formula, symmetry, case, method, result, measured
HgInAsSe, "P-4m2, #115", -, r2SCAN+rVV10, density 6.78 g/cm³; energy above competing phases 76 meV/atom; cohesive energy 2.55 eV/atom; states at Fermi level 0.02 per eV per atom, -
Th4BS3, "Cmmm, #65", -, r²SCAN, volume 23.4 Å³ per atom, -
yttrium hafnate pyrochlore (110), -, -, r²SCAN, surface energy 1.25 J/m², -
CuIn3P2Te2, "P-4m2, #115", -, AFQMC on cohesion (against r2SCAN), correction by AFQMC to the cohesive energy 0.09 eV per atom, -
RbHSeO3 (11-2), "P-1, #2", -, r²SCAN, surface energy 0.20 J/m², -
defect chalcopyrite CdGa2Se4, I-4, -, r²SCAN, formation energy -0.75 eV per atom, -
MgCdTe2, "P-4m2, #115", -, r2SCAN+rVV10, magnetic moment 0.00 μB per atom, -
ilmenite-type manganese metastannate, -, "double counting: following, bands: pbesol, kelvin: 600", PBEsol+DMFT at 600 K with no U on the anions, "magnetic ions' share of the states at the poorer edge of the gap by DMFT, taken as 0 if there is no gap or a wide band sets it 0.00 %", -
FeNiPt2, P4/mmm, -, r²SCAN, volume 13.5 Å³ per atom, -
Ti3MoGa2, "P1, #1", ISPIN = 1, r²SCAN, volume 15.9 Å³ per atom, -
Nb3N2 (10-11), "R-3c, #167", -, r²SCAN, work function 3.28 eV, -
chloroform, "Pnma, #62", -, r2SCAN+rVV10, density 2.05 g/cm³; energy above competing phases 60 meV/atom; cohesive energy 3.15 eV/atom, -
PdSe2I6, P-1, (001) surface, r2SCAN+rVV10, surface energy 0.14 J/m², -
L12 FePt3, -, -, r²SCAN, volume 14.7 Å³ per atom, volume 14.42 Å³/atom (diffraction)
wurtsalt ZnZrN2, -, -, AFQMC on the volume (with the RPA's size correction), bulk modulus by AFQMC 192.6 GPa; volume by AFQMC 12.32 Å³ per atom; correction by AFQMC to the volume 0.3 %, -
calcite-type ScBO3, R-3c, -, an optimally tuned hybrid (PBE-based), "calculated excess of the least direct gap over the band gap, by the optimally tuned hybrid 0.00 eV; tuned share of exact exchange at short range 32.0 %; spread of the Wannier function that it's tuned on 0.92 Å²", -
Tm5AsS4, "Immm, #71", -, r²SCAN, density 8.49 g/cm³; energy above competing phases 3 meV/atom; states at Fermi level 0.38 per eV per atom, -
hexagonal ErInO3, -, -, "a photovoltaic cell's simulation (drift-diffusion, with HSE06's gap and AMSET on r2SCAN's bands)", cell efficiency under the laser at 450 nm 0.00 %, -
Al2SbAs, "P-4m2, #115", -, G0W0 from HSE06, least direct gap by G0W0 from HSE06 1.73 eV; excess of the least direct gap over the band gap by G0W0 from HSE06 0.00 eV, -
Li6CoCl8 Suzuki phase, -, -, r²SCAN, magnetic moment 0.00 μB per atom, -
indium vanadate, "Cmcm, #63", -, r²SCAN, formation energy -2.29 eV per atom, -
Sb3O4F, P21/c, -, "diffusion Monte Carlo on cohesion (with LDA's fixed nodes, against r2SCAN)", correction by diffusion Monte Carlo to the cohesive energy -0.06 eV per atom, -
LiSbTeO6, "P-31c, #163", -, HSE, calculated least direct gap 4.55 eV, -
LiOH, P4/nmm, -, r2SCAN+rVV10, volume 8.5 Å³ per atom, volume 9.08 Å³/atom (diffraction)